Simulation summary

At the DFT-r2SCAN level, Co2Rh4AsP2 (I4mm, tetragonal) shows a heat of formation of -0.5 eV/atom.
At the VASP (PBEsol, Makov-Payne) level, HfO2:Ti with a 3-fold V_O beside the dopant (Δμ(O) = −3 eV) shows an energy depth of the first captured electron of 1.45 eV, an ionic relaxation energy for the first excess electron of 0.955 eV, a defect correlation energy U of 0.344 eV and an E_binding of 0.485 eV.
At the DFT code (r2SCAN) level, C in Si(001) at +1.2% strain under Bi at Δμ = −0.2 eV shows a specific surface energy of 0.665 J/m2, a clearing chemical potential of -1.03 eV and a distance from a phase boundary of 0.64 eV.
According to DFT-r2SCAN, PtRh2Te2 (Cmcm, orthorhombic) has a calculated density of 11.71 g/cm³, a cohesive energy (E_coh) of 4.45 eV/atom and a N(E_F) of 0.57 per eV per atom.
At the r2SCAN+D4 level, Bi2CdO4 (C2/m) shows a volume per atom of 17 A^3/atom. In experiments on Bi2CdO4 (I41/amd), the volume is 17.49 Å³/atom (293 K, diffraction).
At the r2SCAN energies of spin-polarised determinants level, diamond NV⁻ (back-site Ge) at strain ε = (−0.4, 0, −0.4)% shows an energy of the singlet state above the triplet of 0.21 eV.
At the r2SCAN (on a learned potential's structures, which DFT didn't relax again where its forces were small, with any size correction from that potential's own relaxations) level, LuPaO4 (P4/mmm, tetragonal) (ion: Cu, by: interstitial, directions: 1) shows a diffusion barrier for interstitial Cu of 2.61 eV.
According to DFT-r2SCAN, the (010) surface of PdBi (Cmcm) has a γ_surf of 0.5 J/m2.
At the VASP (PBEsol) level, CdTe with a ZnTe content of 50% and lithium doping of 10^19.3 cm⁻³, for a growth temperature of 1000 °C and an anion share of 0.9 shows a log₁₀ of the free-hole density n_h in cm⁻³ of 19.42, an acceptor ionization energy of 0.0472 eV, a log10 concentration at the solubility limit (at./cm³) of 21.26 and a supersaturation (μ − μ_sat) of -0.548 eV.
At the DFT code (r2SCAN) level, Ge grown at 900 °C and doped with Al to 10^20.47 cm⁻³ (remark: an upper limit) shows a common logarithm of the compensating charge per cubic centimetre of 12.
At the DFT-r2SCAN level, HgMo6S8 (R-3) shows a net spin moment of 0.0 Bohr magnetons per atom.
At the DFT-r2SCAN level, RbAlGe (P4/nmm) shows a volume per atom of 28 A^3/atom.
According to DFT-PBE, the (010) surface of CaSc4Ga5 (Cmcm) has a work function φ of 2.5 eV.
According to DFT-r2SCAN, CaPdCd (Pnma, orthorhombic) has a heat of formation of -0.6 eV/atom.
At the DFT-r2SCAN level, LiCaSb (Pnma, orthorhombic) shows a net spin moment of 0.0 Bohr magnetons per atom.
According to r2SCAN+U, Ba2FeCrO8 (P21/m, monoclinic) has a heat of formation of -2.1 eV/atom.
At the DFT-r2SCAN level, SrCa2Si2O7 (I4/mmm, tetragonal) shows a calculated density of 4.52 g/cm³, an E_hull (compound itself excluded from the hull) of 210 meV per atom and a cohesive energy (E_coh) of 6.01 eV/atom.
According to r2SCAN+rVV10, CaHfS3 (Pnma) has a volume per atom of 22 A^3/atom.
According to G0W0 with spin-orbit coupling, rhombohedral KIO3 (R3m) has a calculated energy gap of 4.5 eV. Experiment gives KIO3 (P1) an optical gap of 4.02 eV (single crystal, 298 K, optical absorption edge).
At the DFT-r2SCAN level, Ba3GeO5 (P4/ncc) shows a donor level depth E_C − E_D (hydrogenic model) of 26.63 meV, an a_B* of a hydrogen-like donor of 14.0 Å and a static dielectric constant for point-charge screening of 19.2.
At the VASP (PBE+U) level, the Ba–S complex in Al6Ga30N36 shows an energy level above the valence-band maximum (VBM) of 1.091 eV, a DLTS peak position of 562 K, an energy of the luminescence band of 2.01 eV and a radiative electron capture coefficient of 0.589 10⁻¹³ cm³/s.
According to RPBE, the (001) surface of Pd2Ag3Au4 (Cm, monoclinic) has an oxygen adsorption energy calculated with the RPBE functional of 2.52 eV, a ΔE_OOH* (RPBE) of 4.30 eV and a RPBE adsorption energy of O relative to that of OOH of -1.78 eV.
At the r2SCAN+rVV10 level, GeO2 (I41/amd, tetragonal) shows a net spin moment of 0.0 Bohr magnetons per atom.
At the DFT-r2SCAN level, NaPaO3 (Pnma, orthorhombic) shows a calculated density of 6.92 g/cm³, an E_hull (compound itself excluded from the hull) of 9 meV per atom and a cohesive energy (E_coh) of 6.50 eV/atom.